Computed values

[DFT (r2SCAN)] Hf2Sn [I4/mmm]: volume = 22 Å³/atom
[hybrid DFT (HSE06)] TiMoAlN [P-3m1]: density of states within about 0.4 eV of the Fermi level = 0.444 states/eV per atom
[HISS] Rh5Ge2Si [Pbam], (100) surface, 13.4 Å film (remark: doubtful: it includes the strain energy of another functional's geometry): surface energy = 1.9 J/m2
[DFT-PBEsol] W2MoS4Te2, neutral Te-on-S antisite (site 4 of 4) in a sheet, 27-atom cell (remark: doubtful): ionization potential = 4.9 eV
[DFT-PBEsol] ScV2(110) surface [I4/mmm], 11.2 Å film: surface energy = 2.1 J/m2
[DFT-PBEsol] CaLa4Ag5 [P4/mmm]: volume = 26 Å³/atom
[hybrid DFT (HSE06)] Sc2PdCu2 [P4/mbm]: calculated band gap = 0.0 eV
[DFT-PBEsol] trirutile Ta2VO6 (remark: not the ground state; doubtful: the moment doesn't fit the electron count, so bands are partly filled on this k-mesh): largest spin moment on one atom = 1.950 μB
[hybrid DFT (HSE06)] Cu4O3 [I41/amd]: largest spin moment on one atom = 0.693 μB [experiment: ordered moment 0.46 μB (single crystal, for Cu, single-crystal neutron diffraction)]
[DFT (LDA)] chalcopyrite CdSiAs2, Sn substitutional on Cd, 1 in 8 (remark: doubtful): net spin moment of the cell = 0.000 μB
[DFT (r2SCAN)] Y3ZrIr8 [Cm]: lattice constant a = 9.184 Å, lattice constant b = 5.302 Å, lattice constant c = 9.187 Å
[DFT-PBEsol] Pd6CuIn5 [C2/m], neutral Cu-on-In antisite (site 3 of 3), 24-atom cell, from the pure elements (remark: doubtful): formation energy = 0.6 eV
[DFT (r2SCAN)] InGa3AlP5(100) surface [Imm2], 7.8 Å film: ionization potential = 5.5 eV
[PET-OMAD-S (machine-learned potential)] Hf3Ir3GaGe2 [P-62m], (10-10) surface, 16.9 Å film: surface energy = 2.4 J/m2
[DFT (LDA)] LaMn2Al2C [P4/mmm], neutral Al self-interstitial, 24-atom cell, from the pure elements (remark: doubtful: it includes the strain energy of another functional's geometry): formation energy = 2.0 eV
[DFT-PBEsol] Rb2LiAsO4 [P21], Sr substitutional on Rb (7-fold site), 1 in 8 (remark: doubtful: it relaxed to a cell whose proportions differ from the given one's by over 8%): substitution energy = -0.2 eV
[DFT (r2SCAN)] Rh2CuAl8 [C2/m]: lattice constant a = 6.943 Å, lattice constant b = 13.57 Å, lattice constant c = 4.695 Å, density = 4.904 g/cm³, mean distance to the nearest neighbour = 2.547 Å, β of the conventional cell = 132.0 °
[DD-r2SCANH] SrCrF4 [I4/mcm], Cl substituting for F, 1 in 16: calculated widest gap near the Fermi level = 6.660 eV, calculated gap between filled and empty levels = 6.660 eV, net spin moment of the cell = 16 μB, largest spin moment on one atom = 3.367 μB
[hybrid DFT (HSE06)] LaRhP [P63/mmc] (remark: doubtful: it includes the strain energy of another functional's geometry): formation energy = -1.5 eV/atom
[hybrid DFT (HSE06)] Ca2Mn2VO8 [C2]: largest spin moment on one atom = 2.771 μB, energy of mixing from Ca2V3O8 and Ca2Mn3O8 in the C2/m structure = -14.73 meV/atom
[DFT (r2SCAN)] WAl(001) surface [P4/nmm], 11.6 Å film: calculated band gap = 0.0 eV
[DFT (r2SCAN)] Sr2MgRhO6 [I4/m] (remark: not the ground state): density of states within about 0.2 eV of the Fermi level = 0.139 states/eV per atom, spin polarisation near the Fermi level = -61.96 %, largest spin moment on one atom = 1.345 μB
[DFT-PBEsol] Zr2Co2Al [P4/mbm]: density of states within about 0.2 eV of the Fermi level = 0.978 states/eV per atom, shear modulus (Hill average) = 51.50 GPa, Young's modulus (Hill average) = 139.0 GPa, elastic constant C11 = 206.6 GPa, elastic constant C12 = 122.1 GPa, elastic constant C13 = 134.0 GPa
[HISS] Nb2TiMoC4 [I-4m2], neutral Ti-on-Nb antisite (site 2 of 2), 32-atom cell: density of states within about 0.4 eV of the Fermi level = 0.305 states/eV per atom
[MACE-MPA-0 (machine-learned potential)] Fe2IrAl3 [P4/mmm]: shear modulus (Hill average) = 104.9 GPa, Young's modulus (Hill average) = 259.1 GPa, elastic constant C11 = 254.8 GPa, elastic constant C12 = 103.0 GPa, elastic constant C13 = 118.2 GPa, elastic constant C33 = 283.0 GPa
[PBEsol+D3] Al6N5P [R3]: calculated band gap = 2.6 eV
[DFT (r2SCAN)] VB(001) surface [Pnma], 8.5 Å film: surface energy = 4.2 J/m2
[DFT-PBEsol] Fe3Co [C2/m], Zn substituting for Fe (site 2 of 3), 1 in 24: density of states within about 0.4 eV of the Fermi level = 0.765 states/eV per atom, spin polarisation near the Fermi level = 4.02 %, net spin moment of the cell = 68.35 μB, largest spin moment on one atom = 2.584 μB
[SCAN+rVV10] NaRuBi2O6 [R3], Se substituting for O (3-fold site), 1 in 18 (remark: doubtful: it includes the strain energy of another functional's geometry): substitution energy = 3.0 eV
[DFT (r2SCAN)] ZrTiN [Pmmn]: lattice constant a = 3.187 Å, lattice constant b = 4.109 Å, lattice constant c = 6.622 Å
[GW (G0W0@HSE06)] Sr6ZrO8 [Fm-3m]: calculated band gap = 5.9 eV
[hybrid DFT (HSE06)] Sr3Al2O6(101) surface [I4/mmm], 3.7 Å film: surface energy = 0.9 J/m2